Simulation summary

monoclinic BaF7MnNi (C2) was studied in PBE+U, where its cell length a equals 10.83 angstrom, its lattice constant b equals 9.916 angstrom, its lattice parameter c equals 5.756 angstrom and its lattice parameter β (conventional cell) equals 117.5 deg.
hexagonal CuS3Sc2Se (P-6m2) (+0.75% uniaxial strain along [11-20]) was studied in PBE+D3(BJ), where its cell length a equals 3.744 angstrom, its lattice parameter c equals 12.01 angstrom, its mass per unit volume equals 3.722 g cm⁻³, its average nearest-neighbor distance equals 2.431 angstrom, its shortest center-to-vertex distance in the S coordination polyhedron equals 2.168 angstrom and its maximum first-shell S–neighbour separation r_max equals 2.472 angstrom.
cubic Ba2O6PbZr (Fm-3m) (-1% biaxial strain in the (001) plane) was studied in GGA-PBE, where its mass per unit volume equals 7.187 g cm⁻³, its average nearest-neighbor distance equals 2.275 angstrom, its shortest center-to-vertex distance in the O coordination polyhedron equals 2.078 angstrom, its maximum first-shell O–neighbour separation r_max equals 2.202 angstrom and its strain perpendicular to the (001) plane equals 0.651 %.
Within GFN1-xTB (tight binding), orthorhombic MoNbS8W2 (Pmm2) (+2% biaxial strain in the (010) plane) is found to have a mean atomic volume of 17.6 Å3/atom.
Within PBE+D2, ScGaN2 (P3m1) is found to have a calculated minimum vertical band gap of 2.193 eV.
hexagonal N3NbV2 (P-6) (+2.25% biaxial strain in the (0001) plane, other dimensions held) was studied in PET-OMAD-S (machine-learned potential), where its strain energy equals 20.16 meV atom⁻¹ and its average of the two in-plane principal stresses (tension taken as positive) equals 14.05 GPa.
B2 AuZn (-3.6% biaxial strain in the (001) plane) was studied in LDA (remark: without LO-TO splitting), where its highest Γ-point phonon frequency equals 163 cm-1.
Within LDA, orthorhombic GaIn2Sb3 (Imm2) is found to have a mean atomic volume of 31.7 Å3/atom.
Within GGA-PBEsol, hexagonal N2WZr (P-6) (-2% biaxial strain in the (0001) plane) is found to have a mean atomic volume of 11.2 Å3/atom.
orthorhombic As2FeMo (Pmn21) was studied in PET-OMat-S (machine-learned potential), where its mean atomic volume equals 15.5 Å3/atom.
fluorite-type CoSi2 (Fm-3m) (-2.25% biaxial strain in the (111) plane) was studied in PET-OMAD-S (machine-learned potential), where its mean atomic volume equals 12.2 Å3/atom. In the lab, unstrained CoSi2 (Fm-3m) shows a volume of 12.87 Å³/atom (diffraction).
monoclinic Pb6SeTe5 (C2/m) (+2.4% biaxial strain in the (100) plane) was studied in GGA-PBE, where its mean atomic volume equals 35.2 Å3/atom.
cubic HgPt3 (Pm-3m) (+0.8% biaxial strain in the (111) plane) was studied in PET-OMAD-S (machine-learned potential) (remark: without LO-TO splitting), where its highest Γ-point phonon frequency equals 173 cm-1.
Within GGA-PBE, monoclinic Co4NiRh (Cm) (+3% biaxial strain in the (001) plane, other dimensions held) is found to have a magnetization M of 1.39 μB per atom.
tetragonal caesium lead triiodide (-1.5% biaxial strain in the (001) plane) was studied in vdW-DF2, where its mean atomic volume equals 51.4 Å3/atom. As measured, unstrained CsPbI3 (Pnma) has a volume of 44.39 Å³/atom (293 K, diffraction).
orthorhombic NiPdPt2 (Pmmm) (on the lattice of CoPt2Ni) was studied in optB88-vdW, where its D(E) averaged from about 0.2 eV below to about 0.2 eV above E_F equals 1.639 states/eV per atom, its average Fermi velocity equals 2.746 10⁵ m/s, its spin polarization near E_F equals -17.15 % and its maximum spin magnetic moment on a single atom equals 0.487 Bohr magnetons.
cubic germanium(II) telluride (GeTe) (F-43m) was studied in LDA (remark: doubtful: it includes the strain energy of another functional's geometry), where its energy relative to the rock-salt phase equals 337.1 meV atom⁻¹.
hexagonal NbReS4 (P-6m2) was studied in r²SCAN, where its D(E) averaged from about 0.2 eV below to about 0.2 eV above E_F equals 0.558 states/eV per atom, its spin polarization near E_F equals 19.95 % and its maximum spin magnetic moment on a single atom equals 0.520 Bohr magnetons.
Within vdW-DF-cx, In4Al2N3P3 (Cm) is found to have a calculated electronic band gap of 0.00 eV.
trigonal S5TeZn6 (P3m1) was studied in GGA-PBEsol, where its C44 equals 26.18 GPa, its isotropic Poisson ratio (VRH) equals 0.308, its polycrystalline longitudinal sound velocity equals 4.992 km s⁻¹, its isotropic aggregate V_S equals 2.627 km s⁻¹ and its elastic-constant Debye temperature T_D equals 319.2 K.
Within r²SCAN, cubic perovskite AgMgF3 (Pm-3m) is found to have a formation energy of -2.79 eV atom⁻¹.
L12 Cu3Au (Pm-3m) was studied in GGA-PBEsol (remark: doubtful: it includes the strain energy of another functional's geometry), where its formation energy equals -0.03 eV atom⁻¹. Experimentally, it has a formation enthalpy of -29 kJ/mol (320 K).
Within PBE0@PBE, AgAuF4 (I4/mcm) (-2% biaxial strain in the (001) plane) is found to have a calculated minimum vertical band gap of 3.812 eV.
Within HSE06@PBE, tetragonal AsB3P2 (I-4m2) (+1% uniaxial strain along [100], other dimensions held) is found to have a calculated electronic band gap of 1.76 eV.
Within WC, orthorhombic FePd3 (Pmmm) (on the lattice of FeCo3) is found to have a D(E) averaged from about 0.2 eV below to about 0.2 eV above E_F of 0.787 states/eV per atom, an average Fermi velocity of 4.054 10⁵ m/s, a spin polarization near E_F of -1.13 % and a maximum spin magnetic moment on a single atom of 2.715 Bohr magnetons. As measured, unstrained FePd3 (Pm-3m) has an ordered moment of 2.86 μB (for Fe, ordered alloy, neutron diffraction).
Within PBE+D3(BJ), NbW3Se5Te3 (Cm) (+1% biaxial strain in the (100) plane) (remark: doubtful) is found to have a D(E) averaged from about 0.4 eV below to about 0.4 eV above E_F of 0.297 states/eV per atom.
Within GW (G0W0@PBE), Al3P2As (P3m1) (+2.25% shear strain between [11-20] and [1-100]) is found to have a calculated minimum vertical band gap of 3.162 eV.
Au3Zn (Pm-3m) (on the lattice of Au3Cd) was studied in GGA-PBEsol (remark: without LO-TO splitting), where its highest Γ-point phonon frequency equals 120 cm-1.
Within r²SCAN, fluorite titanium(IV) oxide is found to have a formation energy of -3.07 eV atom⁻¹. Experimentally, TiO2 (phase not stated) has a formation enthalpy of -944.7 kJ/mol, or -3.264 eV/atom (298 K).
Within GGA-PBE, Pt8GeSi7 (Pm) is found to have an avg. NN distance at the Pt site (10 neighbors) of 2.709 angstrom.
lonsdaleite-type elemental tin was studied in PET-OMat-S (machine-learned potential), where its bulk modulus K equals 37 GPa. Experimentally, Sn (I41/amd) has a bulk modulus of 54.2 GPa (isothermal).
Within LDA, 2H-tungsten(IV) selenide (remark: without LO-TO splitting) is found to have a highest Γ-point phonon frequency of 310 cm-1. When it is measured, the highest zone-centre phonon is 310 cm⁻¹ (resonant Raman scattering).